DFT results

LAK run on vanadium(III) bromide, ultrathin sheet, under an in-plane biaxial strain of +1% finished: E_vac − E_CBM = 5.74 eV
DFT-PBE run on zinc telluride finished: theoretical lowest direct bandgap = 1.222 eV [measured: band gap 2.26 eV (cubic, 300 K)]
DFT-PBE run on ZrGa2-type TiAl₂ finished: DOS within ~0.2 eV of EF = 0.443 states/eV per atom
MACE-MPA-0 (machine-learned potential) run on Ba₂TaRuO₆ (P4/mmm) finished: elastic modulus C44 = 79.12 GPa, Poisson's ratio νH in the Hill approximation = 0.301, aggregate compressional wave velocity VP = 5.700 km/s, polycrystalline shear wave velocity = 3.039 km/s, ΘD (elastic) = 419.2 K
HSE06@PBE run on MgCd₂Zn₃O₆ (C222), +4.5% [100]/[010] shear strain finished: theoretical bandgap energy = 1.99 eV
revPBE run on Zr3CN2 (Immm) finished: DOS within ~0.2 eV of EF = 0.289 states/eV per atom
PET-OMat-S+D3(BJ) (machine-learned potential) run on gray selenium (Se), at p = 1 GPa finished: volume = 24.3 Å³ per atom [measured: Se (P3121) at ambient pressure: volume 26.10 Å³/atom (diffraction)]
rSCAN run on tin disulfide, ultrathin sheet finished: theoretical bandgap energy = 1.98 eV